AlCaSiH (P3m1, No. 156), on the lattice of SrAlSiH; LDA (remark: doubtful: the gap is so narrow that the bands may be inverted); hole conductivity effective mass (directional harmonic mean): 0.308 m₀
KZnSb (P-6m2); PBEsol; hole conductivity effective mass (directional harmonic mean): 0.120 m₀
TiSiC2 (P-4m2, No. 115), on the lattice of GeSiC2; PBE; hole conductivity effective mass (directional harmonic mean): 1.194 m₀
wurtzite ZnO (P6_3mc, No. 186), at 4 GPa; GLLB-SC; hole conductivity effective mass (directional harmonic mean): 0.751 m₀ [expt.: ZnO (P63mc) at ambient pressure: hole mass = 0.59 m_e (overall value)]
Zn2MgSe2Te (P3m1, No. 156), on the lattice of CdZn2Se2Te; PBEsol; hole conductivity effective mass (directional harmonic mean): 0.240 m₀
cubic CdS (F-43m, No. 216), -0.75% biaxial strain in the (111) plane; PBEsol; hole conductivity effective mass (directional harmonic mean): 0.269 m₀; G_Hill: 17.14 GPa; polycrystalline Young's modulus (Hill): 47.18 GPa; elastic strain energy: 0.886 meV/atom; mean in-plane stress σ∥ (positive = tensile): -0.730 GPa [expt.: unstrained CdS (P63mc): shear modulus = 15 GPa, Young's modulus = 41 GPa (polycrystal, 298 K); unstrained CdS (wurtzite, zincblende): hole mass = 0.8 m_e (300 K)]
BeTe (F-43m); TASK; hole conductivity effective mass (directional harmonic mean): 0.285 m₀
HfSiC2 (R3m, No. 160), +2% uniaxial strain along [0001]; LDA (remark: doubtful); hole conductivity effective mass (directional harmonic mean): 1.178 m₀
Ca2PI (R-3m), -2.4% biaxial strain in the (11-20) plane, other dimensions held; mBJ; hole conductivity effective mass (directional harmonic mean): 0.863 m₀
beryllium zinc sulfide BeZn3S4 (P-43m, No. 215); PBE; hole conductivity effective mass (directional harmonic mean): 0.465 m₀; G_Hill: 38.94 GPa; polycrystalline Young's modulus (Hill): 99.56 GPa; highest phonon frequency at q = 0 for the cell used in the calculation: 481.4 1/cm; energy relative to the composition-weighted average of ZnS and BeS in their F-43m forms: 21.75 meV/atom; Poisson's ratio from the Hill-averaged bulk and shear moduli: 0.278
B3 AlAs, -1% uniaxial strain along [111]; PBE; hole conductivity effective mass (directional harmonic mean): 0.230 m₀; elastic strain energy: 0.928 meV/atom; uniaxial stress (tension positive): -1.225 GPa
T2-Al2MgC2; PBEsol; hole conductivity effective mass (directional harmonic mean): 0.608 m₀
cooperite (PtS), -2.25% uniaxial strain along [001]; PBEsol (remark: doubtful); hole conductivity effective mass (directional harmonic mean): 0.343 m₀
zinc-blende CdSe, +0.8% biaxial strain in the (111) plane; rSCAN; hole conductivity effective mass (directional harmonic mean): 0.240 m₀ [expt.: unstrained CdSe (P63mc): hole mass = 0.6 m_e]
aluminum sulfide Al2S3 (R-3c, No. 167); rSCAN; hole conductivity effective mass (directional harmonic mean): 0.715 m₀
cubic double perovskite WMgPb2O6; LDA; hole conductivity effective mass (directional harmonic mean): 0.432 m₀
InB3N4 (P-43m, No. 215); PBE; hole conductivity effective mass (directional harmonic mean): 0.968 m₀
scandium indium nitride ScInN2 (P4/mmm, No. 123); PBE (remark: doubtful); hole conductivity effective mass (directional harmonic mean): 0.528 m₀
zinc-blende BP (F-43m), -0.75% biaxial strain in the (110) plane; r2SCAN; hole conductivity effective mass (directional harmonic mean): 0.267 m₀; elastic strain energy: 1.983 meV/atom; mean in-plane stress σ∥ (positive = tensile): -3.542 GPa
zinc-blende AlP; PBE; hole conductivity effective mass (directional harmonic mean): 0.347 m₀
rutile-type SiO2; PBEsol; hole conductivity effective mass (directional harmonic mean): 1.229 m₀; G_Hill: 209.8 GPa; polycrystalline Young's modulus (Hill): 508.0 GPa; elastic tensor component C11: 420.1 GPa; elastic tensor component C12: 196.9 GPa [expt.: shear modulus = 220 GPa (stishovite), Young's modulus = 531 GPa (ultrasonic sound velocities), C11 = 453 GPa (stishovite (rutile structure), 298 K), C12 = 211 GPa (stishovite (rutile structure), 298 K)]
Na7LiO4 (P-43m); PBEsol (remark: doubtful); hole conductivity effective mass (directional harmonic mean): 1.393 m₀
rock-salt SrSe, -2.4% uniaxial strain along [110], other dimensions held; PBE; hole conductivity effective mass (directional harmonic mean): 0.414 m₀
BeZnS2 (P3m1); PBEsol; hole conductivity effective mass (directional harmonic mean): 0.548 m₀; G_Hill: 44.37 GPa; polycrystalline Young's modulus (Hill): 113.4 GPa; elastic tensor component C11: 141.9 GPa; elastic tensor component C12: 56.76 GPa